| Formula | Space group | Case | Functional | Volume per atom [Å^3/atom] | measured |
|---|---|---|---|---|---|
| orthorhombic Ba2ZnBi2 | Ibam | -2.4% [010] uniaxial strain | r²SCAN | 37.4 | unstrained Ba2ZnBi2 (Ibam): volume = 36.96 Å³/atom (200 K, diffraction) |
| triclinic C6F8O4 | P-1 | P = 3 GPa | rVV10 | 10.3 | - |